Computed values

crystal; symmetry; case; measured; method; remark; result
HfSi2Ge3; I-4m2; -; -; MACE-MPA-0 (machine-learned potential); doubtful: it relaxed to a cell whose proportions differ from the given one's by over 8%; lowest q = 0 optical phonon frequency ν_opt (minus sign if imaginary) 39.63 cm-1
Tl3SbCl6; Fm-3m; at 3 GPa; -; DFT (PBE); -; volume per atom 32.0 Å^3/atom
HfSn3S7Se; P3m1; at 4.5 GPa; -; SevenNet-0+D3(BJ) (machine-learned potential); -; volume per atom 20.3 Å^3/atom
hexagonal CdS; -; -; CdS (F-43m): highest zone-centre phonon = 246 cm⁻¹ (film, 4.1 nm, 100 K, in situ resonant Raman); PET-OMAD-S (machine-learned potential); without LO-TO splitting; ω_max(Γ) 294 cm-1
BaPbHf2O6; P4/mmm; -; -; r2SCAN meta-GGA; -; m_e* 0.82 m_e
In2Ga2NAs3; R3m; -; -; PET-OMat-S (machine-learned potential); -; lowest q = 0 optical phonon frequency ν_opt (minus sign if imaginary) 27.55 cm-1
InAlN2; Pmn21; on the lattice of GaAlN2; -; SevenNet-l3i5 (machine-learned potential); without LO-TO splitting; ω_max(Γ) 882 cm-1
Co2NiCu; Pmm2; -3.6% biaxial strain in the (001) plane; -; r2SCAN meta-GGA; -; volume per atom 10.5 Å^3/atom
AlSb; F-43m; -2.4% uniaxial strain along [110], other dimensions held; unstrained AlSb (F-43m): highest zone-centre phonon = 319 cm⁻¹ (infrared reststrahlen reflectivity); r2SCAN meta-GGA; without LO-TO splitting; ω_max(Γ) 324 cm-1
Al4P3N; P-43m; -; -; DFT (PBE); -; K_0 99 GPa
chalcopyrite CuAlSe2; -; +1.5% biaxial strain in the (001) plane; unstrained CuAlSe2 (I-42d): volume = 21.54 Å³/atom (diffraction); DFT (PBE); -; volume per atom 22.6 Å^3/atom
HfTiN2; P4/mmm; -; -; MACE-MPA-0 (machine-learned potential); -; lowest q = 0 optical phonon frequency ν_opt (minus sign if imaginary) 140.2 cm-1
PbSi3C4; P3m1; -; -; revTPSS; doubtful: the gap is so narrow that the bands may be inverted; hole conductivity effective mass (directional harmonic mean) 0.562 m_e
PbAl2O4; Cc; on the lattice of PbGa2O4; -; DFT (PBE); -; "average nearest-neighbour interatomic distance 1.859 Å; average Al-site bond length (4 nearest neighbors) 1.791 Å"
Ti2CN; R-3m; +4.5% shear strain between [0001] and [11-20]; -; PET-OMat-S (machine-learned potential); -; "E_strained − E_unstrained 11.42 meV atom⁻¹; τ 8.257 GPa"
SnO; Pmn21; -; SnO (P4/nmm): smallest direct gap = 2.27 eV; DFT-LDA; -; theoretical smallest valence-to-conduction band gap at the same k-point 1.844 eV
wurtzite SiGe; P63mc; -; Si0.5Ge0.5 (alloy, amorphous): optical gap = 1.45 eV (film, hydrogenated a-Si,Ge:H, about 50 at.% Ge, glow discharge, Tauc plot); GW (G₀W₀@PBE); -; theoretical bandgap energy 0.92 eV
VSi5C6; P3m1; spins ferromagnetic; -; DFT (PBEsol); -; volume per atom 10.6 Å^3/atom
CdZnO2; Pmc21; Pm order with 67% unlike pairs; -; PET-MAD-S 1.6+D3(BJ) (machine-learned potential); -; volume per atom 13.7 Å^3/atom
Pt6SnGeSi; P-6; -; -; MACE-MPA-0 (machine-learned potential); -; volume per atom 16.2 Å^3/atom
WMo3O12; Pm; -2.4% biaxial strain in the (001) plane; -; rVV10; -; "E_strained − E_unstrained 12.28 meV atom⁻¹; average in-plane stress (σ_xx + σ_yy)/2 (tensile > 0) -6.524 GPa"
BiScO3; P3m1; -; -; DFT-LDA; -; "density 7.859 g/cc; average nearest-neighbour interatomic distance 2.188 Å; a-axis lattice constant 3.543 Å; lattice constant c 5.867 Å; average Bi-site bond length (8 nearest neighbors) 2.524 Å"
TlGaSSe; -; sheet; -; DFT (PBEsol); doubtful; CBM depth below vacuum 4.61 eV
BaSrHf2O6; I-42m; -; -; r2SCAN meta-GGA; doubtful; hole conductivity effective mass (directional harmonic mean) 2.304 m_e